Q: What does PBE+D3 give for Rh1 Si1 (space group P21/c, no. 14)?
A: The calculated bandgap is 0.00 eV.

In experiments on KBr (Fm-3m), the zone-centre LO phonon is 165 cm⁻¹ (infrared reflectivity oscillator fit).
Q: What does r2SCAN+D3 give for rocksalt KBr?
A: The maximum Gamma-point phonon wavenumber with the LO-TO correction is 168 cm^-1 and the zone-centre longitudinal optic mode frequency is 168 cm^-1.

As measured, Fe1 Ge3 K2 Se8 (P21) has a volume of 28.22 Å³/atom (153 K, diffraction).
Task: estimate the RPBE result for Fe1 Ge3 K2 Se8 (space group P21, no. 4) (remark: it relaxed far from the starting structure).
Answer: cell volume per atom 34.9 Å³ per atom

Measurements on ZrFe2 (Fd-3m) find a formation enthalpy of -75 kJ/mol, or -0.26 eV/atom.
Q: What does revPBE give for C15 ZrFe2 (space group Fd-3m)?
A: The enthalpy of formation is -0.29 eV atom⁻¹.

In the lab, InSb (F-43m) shows a longitudinal speed of sound of 3.7 km/s, a transverse speed of sound of 1.91 km/s (293 K) and a Debye temperature of 202 K.
Task: estimate the optB86b-vdW result for zincblende InSb.
Answer: longitudinal velocity of sound 3.44 km/s, transverse sound speed c_T 1.87 km/s and Debye temperature 187 K

Measurements on Cs1 I1 O3 (R3m) find a band gap of 4.2 eV (powder).
Task: estimate the PBE0 result for Cs1 I1 O3 (space group R3m, no. 160).
Answer: calculated minimum direct band gap 5.27 eV

Q: What does DFT-PBE give for Au2 Ti1 (space group I4/mmm, no. 139)?
A: The enthalpy of formation is -0.45 eV atom⁻¹.

In the lab, AgGaSe2 (I-42d) shows a volume of 24.26 Å³/atom (diffraction).
Q: What does HSE06+D3 give for chalcopyrite AgGaSe2?
A: The cell volume per atom is 24.0 Å³ per atom.

When NaNbO3 (Pbcm) is measured, the formation enthalpy is -1315.9 kJ/mol (298 K).
Task: estimate the revTPSS result for P-phase NaNbO3 (space group Pbcm, no. 57).
Answer: enthalpy of formation -2.49 eV atom⁻¹

Experiment gives LuFeO3 (Pnma) an optical gap of 2.06 eV (taking the gap as direct, at an unstated temperature, from a Tauc plot of absorbance, on a powder).
Q: What does r2SCAN0 give for orthorhombic LuFeO3 (space group Pnma, no. 62)?
A: The calculated minimum direct band gap is 5.21 eV.

As measured, Sr3Ti2O7 (I4/mmm) has a volume of 12.92 Å³/atom (diffraction).
Task: estimate the AM05 result for Ruddlesden–Popper Sr3Ti2O7 (space group I4/mmm, no. 139).
Answer: cell volume per atom 12.8 Å³ per atom

When FeCO3 (R-3c) is measured, the bulk modulus is 123.7 GPa (siderite).
Q: What does optB88-vdW, under hydrostatic pressure give for siderite (FeCO3)?
A: The B_0 is 112 GPa.